Simulation summary

## CaMgLuWO6 (space group Cm)
r2SCAN+D3(BJ) results
average volume per atom: 12 Å³ per atom

## tetragonal NbRu5Al4 (space group P4/mmm, No. 123)
BLYP results
average volume per atom: 15 Å³ per atom

## tetragonal InGaS2 (space group I4/mcm, No. 140)
mBEEF results
average volume per atom: 23 Å³ per atom

## monoclinic AlInGa2P3As (space group Cm, No. 8)
GFN1-xTB (tight binding) results
average volume per atom: 23 Å³ per atom

## trigonal Al6AsSb5 (space group P3m1, No. 156)
DFT-r2SCAN results
average volume per atom: 28 Å³ per atom

## orthorhombic Ti2SiGe (space group Pmmm, No. 47)
BEEF-vdW results
average volume per atom: 15 Å³ per atom

## tetragonal Hf2CuNi3Al2 (space group P-4m2, No. 115)
r2SCAN-L results
average volume per atom: 14 Å³ per atom

## hexagonal Mo2BP (space group P63/mmc, No. 194)
DFT-PBEsol results
average volume per atom: 13 Å³ per atom

## B2 CoGa, ε_biax = +3% in the (111) plane
DFT-PBEsol results
average volume per atom: 12 Å³ per atom
expt.: unstrained CoGa (Pm-3m): volume = 11.98 Å³/atom (diffraction)

## monoclinic K2PdS3 (space group C2/m, No. 12)
DFT-PBEsol results
average volume per atom: 23 Å³ per atom

## As2O3 (space group R3m)
r2SCAN+D3(BJ) results
average volume per atom: 18 Å³ per atom
expt.: As2O3 (P21/c): volume = 15.41 Å³/atom (diffraction)

## monoclinic Y2TaNbSe8 (space group C2, No. 5)
PET-OMAD-S (machine-learned potential) results
average volume per atom: 24 Å³ per atom

## rhombohedral RbN3 (space group R-3m, No. 166)
DFT-PBEsol results
average volume per atom: 23 Å³ per atom

## tetragonal ScSF (space group P4/nmm, No. 129)
SevenNet-0+D3(BJ) (machine-learned potential) results
average volume per atom: 14 Å³ per atom

## tetragonal MoSiSb (space group I4mm, No. 107)
DFT (LDA) results
average volume per atom: 16 Å³ per atom

## tetragonal RbAgCl2 (space group P4/nmm, No. 129)
DFT-r2SCAN results
average volume per atom: 30 Å³ per atom

## MgCdZnTe2Se (space group C2)
PET-OMat-S+D3(BJ) (machine-learned potential) results
average volume per atom: 30 Å³ per atom

## rhombohedral CsLaSeTe (space group R3m, No. 160)
DFT-HSE06 results
average volume per atom: 40 Å³ per atom

## CdSb2 (space group I4122)
DFT-PBEsol results
average volume per atom: 31 Å³ per atom

## tetragonal LaGd2In (space group P4/mmm, No. 123)
DFT-PBEsol results
remark: not the ground state
average volume per atom: 29 Å³ per atom

## trigonal TiSnPtSe6 (space group P3m1, No. 156), ε_biax = +1.2% in the (0001) plane
SCAN+rVV10 results
average volume per atom: 24 Å³ per atom

## tetragonal SrPdZn3 (space group I4mm, No. 107)
DFT-HSE06 results
average volume per atom: 21 Å³ per atom

## monoclinic InAl3As2SbP (space group Pm, No. 6)
DFT (LDA) results
average volume per atom: 24 Å³ per atom

## YInGaAlAs4 (space group Pm)
optPBE-vdW results
average volume per atom: 28 Å³ per atom

## monoclinic Cs5HBr3F (space group Cm, No. 8)
DFT-HSE06 results
average volume per atom: 42 Å³ per atom

## trigonal Au9InSb2 (space group P-3m1, No. 164)
SOGGA11 results
average volume per atom: 19 Å³ per atom

## monoclinic GaB4As5 (space group Cm, No. 8)
DFT-PBEsol results
average volume per atom: 15 Å³ per atom

## rhombohedral Be4GeSn (space group R-3m, No. 166)
PET-OMAD-S (machine-learned potential) results
average volume per atom: 14 Å³ per atom

## tetragonal Ag5Cu3 (space group P4/mmm, No. 123), uniaxial [110] strain of -1.5%
EAM (force field) results
average volume per atom: 15 Å³ per atom

## tetragonal Li2ScGaSe4 (space group I-4, No. 82)
AM05 results
average volume per atom: 25 Å³ per atom

## trigonal LiBaZnF6 (space group P312, No. 149)
DFT-r2SCAN results
average volume per atom: 15 Å³ per atom

## tetragonal B4P2AsSb (space group P-4m2, No. 115), uniaxial [001] strain of -3%
GFN1-xTB (tight binding) results
average volume per atom: 13 Å³ per atom